Computed values

Ba2LaRuO6 [#2], phosphorus replacing ruthenium, substitution level 1/4 by BLYP (remark: not the ground state) -> calculated largest eigenvalue gap in the neighborhood of the Fermi level 0.283 eV, calculated occupied-unoccupied gap 0.283 eV
ordered Sc0.2Al0.8N [#8], carbon replacing nitrogen (site 4 of 5), substitution level 1/15 by DFT-HSE06 (remark: doubtful) -> calculated largest eigenvalue gap in the neighborhood of the Fermi level 2.157 eV [expt.: Sc0.2Al0.8N (wurtzite, P63mc): band gap 5.4 eV (film, optical absorption)]
Al4As3Sb [P3m1] by optB88-vdW -> calculated largest eigenvalue gap in the neighborhood of the Fermi level 0.534 eV, calculated occupied-unoccupied gap 0.534 eV
BeAg2GeSe4 [I-4], P substituting for Se, 1 in 16 by DFT-HSE06 (remark: doubtful: a missing or small moment may come from starting with too little spin, or none) -> calculated largest eigenvalue gap in the neighborhood of the Fermi level 1.447 eV, calculated occupied-unoccupied gap 0.000 eV
K2Na3AuO4 [C2/m], Rb substituting for K, 1 in 6 by DFT-HSE06 -> calculated largest eigenvalue gap in the neighborhood of the Fermi level 3.214 eV, calculated occupied-unoccupied gap 3.214 eV
Sc4C3 [#220] by DFT-HSE06 -> calculated largest eigenvalue gap in the neighborhood of the Fermi level 1.056 eV, calculated occupied-unoccupied gap 1.056 eV
V3GaO8 [#8], titanium replacing vanadium (site 1 of 3), 11.1% Ti substitution by vdW-DF -> calculated largest eigenvalue gap in the neighborhood of the Fermi level 1.232 eV
Na3Ba3SbBi2 [#157], neutral bismuth self-interstitial, 27 atoms/cell by DFT-HSE06 (remark: doubtful) -> calculated largest eigenvalue gap in the neighborhood of the Fermi level 0.418 eV, total spin magnetic moment of the cell 1 Bohr magnetons